{"compound": "TiRuNiGa", "space_group": "P4mm", "method": "DFT-PBEsol", "E_form [eV atom⁻¹]": -0.56}
{"compound": "ordered Zr0.75Ti0.25N", "space_group": "R-3m", "method": "LAK", "remark": "doubtful: it includes the strain energy of another functional's geometry", "E_form [eV atom⁻¹]": -1.77}
{"compound": "AuAg2Cu2In7", "space_group": "P2", "method": "DFT-PBEsol", "cell volume per atom [Å^3/atom]": 19.9}
{"compound": "NiPt", "space_group": "P-6m2", "system": "[0001] axis strained uniaxially by +3.6%", "experiment": "unstrained Ni0.5Pt0.5 (alloy, Fm-3m): ordered moment 0.28 μB (for Ni, magnetic diffuse neutron scattering)", "method": "DFT (r2SCAN)", "near-Fermi-level density of states (DOS, window half-width ≈ 0.2 eV) [states/eV per atom]": 1.306, "Fermi-surface average of vF [10⁵ m/s]": 2.975, "spin polarization P close to the Fermi level [%]": -71.81, "largest atomic spin magnetic moment [μB]": 0.923, "uniaxial tensile stress (negative in compression) [GPa]": 9.206}
{"compound": "AlB2-type scandium diboride", "system": "[1-100] axis strained uniaxially by -1.5%", "experiment": "unstrained ScB2 (P6/mmm): volume 10.08 Å³/atom (diffraction)", "method": "DFT (r2SCAN)", "cell volume per atom [Å^3/atom]": 10.0}
{"compound": "ordered Ge1.5Si1.5N4", "space_group": "Pm", "system": "biaxially strained by +1.6% in the (001) plane, cell otherwise fixed", "method": "DFT (r2SCAN)", "computed band gap [eV]": 3.49}
{"compound": "vacancy-ordered double perovskite rubidium hexabromostannate", "experiment": "C11 19 GPa (Brillouin scattering / ultrasonics), C12 10.4 GPa (Brillouin scattering / ultrasonics), C44 8.4 GPa (Brillouin scattering / ultrasonics)", "method": "MACE-MPA-0 (machine-learned potential)", "G_VRH [GPa]": 5.02, "Hill-averaged Young's modulus [GPa]": 12.68, "elastic stiffness coefficient c11 [GPa]": 16.00, "elastic stiffness coefficient c12 [GPa]": 5.36, "elastic stiffness coefficient c44 [GPa]": 4.83, "Poisson's ratio (Hill)": 0.263}
{"compound": "WVAs2Cl2", "space_group": "P-6m2", "system": "at a pressure of 4 GPa", "method": "DFT (LDA)", "near-Fermi-level density of states (DOS, window half-width ≈ 0.2 eV) [states/eV per atom]": 0.599}
{"compound": "K3Sb", "space_group": "P63/mmc", "experiment": "volume 42.02 Å³/atom (diffraction)", "method": "PW91", "cell volume per atom [Å^3/atom]": 43.5}
{"compound": "RhCo", "space_group": "P-6m2", "method": "rSCAN", "remark": "doubtful: it includes the strain energy of another functional's geometry", "E_form [eV atom⁻¹]": 0.01}
{"compound": "CdI2-type tin diselenide", "system": "[11-20] axis strained uniaxially by +1.5%", "experiment": "unstrained SnSe2 (CdI2 type, P-3m1): smallest direct gap 1.97 eV (single crystal, 77 K, allowed direct transitions, optical absorption edge)", "method": "HSE06@PBE", "computed minimum direct band gap [eV]": 1.296}
{"compound": "Cu4PbP10", "space_group": "R3m", "method": "DFT-PBEsol", "cell volume per atom [Å^3/atom]": 18.2}
{"compound": "Ca2TiPbO6", "space_group": "P4/mmm", "method": "TPSS", "electron effective mass [m₀]": 0.22}
{"compound": "Ti2WCr2B5", "space_group": "R-3m", "method": "DFT-PBE", "cell volume per atom [Å^3/atom]": 10.3}
{"compound": "antimony(III) telluride", "space_group": "R-3m", "system": "biaxial ε∥ = +3%, (0001) plane", "experiment": "unstrained Sb2Te3 (R-3m): band gap 0.3 eV (300 K)", "method": "hybrid DFT (HSE06)", "remark": "doubtful: the step to a band edge, which was taken from another method's bands, may not hold here", "computed band gap [eV]": 0.00}
{"compound": "CuScSiO4", "space_group": "I212121", "system": "at a pressure of 3 GPa", "method": "TPSS", "hole effective mass mh* harmonically averaged over directions [m₀]": 3.173}
{"compound": "zinc germanium nitride", "space_group": "R3m", "method": "PBE+D3", "minimum optical phonon frequency ω_min at the Γ point (imaginary modes negative) [cm⁻¹]": 120.6}
{"compound": "Pb2Bi2Se5", "space_group": "P-3m1", "system": "biaxial ε∥ = +1%, (0001) plane", "experiment": "unstrained Pb2Bi2Se5 (Pb2Bi2Se5 type, P-3m1): a = 4.22, c = 16.42 Å", "method": "rev-vdW-DF2", "length of lattice vector a [angstrom]": 4.289, "unit-cell parameter c [angstrom]": 16.57, "ρ_calc [g/cm^3]": 7.719, "avg. NN distance rNN [angstrom]": 2.989, "minimum distance from Pb to its nearest neighbors [angstrom]": 3.065, "first-shell Pb bond distance (max.) [angstrom]": 3.076}
{"compound": "ordered Ge0.5Si5.5C", "space_group": "R3m", "system": "biaxially strained by +2.4% in the (0001) plane, cell otherwise fixed", "method": "DFT-PBEsol", "near-Fermi-level density of states (DOS, window half-width ≈ 0.4 eV) [states/eV per atom]": 0.101, "strain-induced change in total energy [meV per atom]": 12.81, "half-trace of the in-plane stress tensor (compression negative) [GPa]": 4.816}
{"compound": "rock-salt germanium monosulfide", "system": "at a pressure of 2 GPa", "experiment": "GeS (alpha-SnS type, Pnma) at ambient pressure: bulk modulus 40.7 GPa", "method": "DFT-PBEsol", "B0 [GPa]": 81}
{"compound": "MgCdZn4S6", "space_group": "R3m", "system": "biaxial ε∥ = +1%, (11-20) plane", "method": "DFT (LDA)", "hole effective mass mh* harmonically averaged over directions [m₀]": 0.539, "strain-induced change in total energy [meV per atom]": 1.413, "half-trace of the in-plane stress tensor (compression negative) [GPa]": 1.275}
{"compound": "GaAl2N3", "space_group": "P3m1", "system": "shear strain of +4.5% between the [11-20] and [1-100] directions", "method": "DFT-PBEsol", "remark": "doubtful", "electron effective mass [m₀]": 0.38}
{"compound": "Ti2SiGe", "space_group": "Pmma", "system": "+1% biaxial strain in the (010) plane", "method": "WC", "computed band gap [eV]": 0.00}
{"compound": "vacancy-ordered double perovskite cesium chloroplatinate", "space_group": "Fm-3m", "system": "biaxially strained by +1.5% in the (001) plane, cell otherwise fixed", "method": "DFT-PBEsol", "strain-induced change in total energy [meV per atom]": 0.684, "half-trace of the in-plane stress tensor (compression negative) [GPa]": 0.369}
{"compound": "ordered InP0.5As0.5", "space_group": "Pm", "system": "biaxially strained by +1% in the (001) plane, cell otherwise fixed", "method": "DFT-PBEsol", "computed band gap [eV]": 0.00}
{"compound": "Cu5NiSn2", "space_group": "Pmm2", "method": "DFT (LDA)", "near-Fermi-level density of states (DOS, window half-width ≈ 0.2 eV) [states/eV per atom]": 0.341}
{"compound": "ordered W0.5Mo0.5O3", "space_group": "Amm2", "system": "[010] axis strained uniaxially by +3%", "method": "DFT (LDA)", "strain-induced change in total energy [meV per atom]": 5.277, "uniaxial tensile stress (negative in compression) [GPa]": 4.056}
{"compound": "AlAsO4", "space_group": "I-4", "system": "-1% uniaxial strain along [001]", "method": "DFT-PBEsol", "computed band gap [eV]": 4.39}
{"compound": "InCu3O2", "space_group": "Cmme", "method": "DFT-PBEsol", "length of lattice vector a [angstrom]": 5.952, "length of lattice vector b [angstrom]": 6.132, "unit-cell parameter c [angstrom]": 9.778, "ρ_calc [g/cm^3]": 6.281, "avg. NN distance rNN [angstrom]": 1.905}
{"compound": "ordered Li2TiSi0.5Ge0.5O5", "space_group": "P-4m2", "system": "biaxially strained by +3.6% in the (001) plane, cell otherwise fixed", "method": "DFT-PBEsol", "hole effective mass mh* harmonically averaged over directions [m₀]": 1.570, "strain-induced change in total energy [meV per atom]": 22.48, "half-trace of the in-plane stress tensor (compression negative) [GPa]": 9.450}
{"compound": "ZrVSi2", "space_group": "Pmc21", "method": "MACE-MPA-0 (machine-learned potential)", "E_form [eV atom⁻¹]": -0.58}
{"compound": "ordered AlP0.25As0.75", "space_group": "Cm", "system": "biaxial ε∥ = -2.25%, (001) plane", "method": "DFT-PBEsol", "length of lattice vector a [angstrom]": 14.42, "length of lattice vector b [angstrom]": 3.882, "unit-cell parameter c [angstrom]": 6.927, "ρ_calc [g/cm^3]": 3.482, "avg. NN distance rNN [angstrom]": 2.395, "minimum distance from As to its nearest neighbors [angstrom]": 2.414}